We ran optPBE-vdW on LaAuS2 in Pc, No. 7 and found that its calculated Eg is 1.86 eV.
When L12 PtNi3 in Pm-3m, No. 221 (biaxially strained by +1% in the (111) plane) is calculated with WC, the calculated Eg is 0.00 eV.
When LaRh2O6 in P-31m, No. 162 (biaxially strained by -2.4% in the (10-10) plane) is calculated with DFT (PBEsol), the electronic DOS in a window of about ±0.2 eV centered on the Fermi energy is 0.667 states/eV per atom, the electron spin polarization in an energy window around EF is -6.26 %, the largest local spin magnetic moment μ_spin is 0.634 Bohr magnetons, the E(ε) − E(0) is 7.885 meV atom⁻¹ and the direction-averaged in-plane stress σip (positive for tension) is -3.607 GPa.
When HfZnGa in P63/mmc is calculated with vdW-DF3-opt2, the electronic DOS in a window of about ±0.2 eV centered on the Fermi energy is 0.362 states/eV per atom.
We ran DFT (PBEsol) on CaC2-II in C2/c, No. 15 (constrained to the EuC2 lattice) and found that its average nearest-neighbor distance is 1.684 Å and its average distance from the Ca site to its 10 nearest neighbors is 2.751 Å.
We ran HSE06 hybrid DFT on Ti4Mn2Ir4NiPtAl4 in I-42m (on the lattice of Hf4Mn2Ir4NiPtAl4) and found that its electronic DOS in a window of about ±0.4 eV centered on the Fermi energy is 0.227 states/eV per atom.
We ran r²SCAN+D3(BJ) on C6Al2Cl10N2S4 in P-1, No. 2 (under uniaxial strain of -1% in the [001] direction) and found that its V/N is 21.8 Å³ per atom. In the lab, unstrained C6Al2Cl10N2S4 (P-1) shows a volume of 22.63 Å³/atom (293 K, diffraction).
We ran PET-OMat-S (machine-learned potential) on Ag2InBi3 in Amm2, No. 38 (biaxially strained by +1% in the (001) plane) (remark: doubtful: it relaxed to a cell whose proportions differ from the given one's by over 8%) and found that its E(ε) − E(0) is 1.812 meV atom⁻¹ and its direction-averaged in-plane stress σip (positive for tension) is 1.002 GPa.
We ran rev-vdW-DF2 on SO2 in Fm-3m, No. 225 and found that its V/N is 9.8 Å³ per atom. In experiments on SO2 (Aea2), the volume is 18.45 Å³/atom (143 K, diffraction).
We ran DFT (PBEsol) on IrGe in Pnma and found that its V/N is 15.4 Å³ per atom. Measurements on it find a volume of 15.37 Å³/atom (diffraction).
When Zr3PdNiCuAl3 in P-6, No. 174 is calculated with HSEsol+SOC, the electronic DOS in a window of about ±0.2 eV centered on the Fermi energy is 0.422 states/eV per atom.
We ran rev-vdW-DF2 on Sn2Si5C4Ge3 in R3m, No. 160 and found that its E_form is 0.36 eV/atom.